Simulation summary

When Sc3TiAs4 (R-3m) is calculated with DFT-r2SCAN, the volume is 19.6 Å³ per atom.
In the lab, Ta2O5 (Pmmm) shows a volume of 12.73 Å³/atom (diffraction). We ran HSEsol on Ta$_{2}$O$_{5}$ (Fm$\bar{3}$m) and found that its volume is 15.8 Å³ per atom.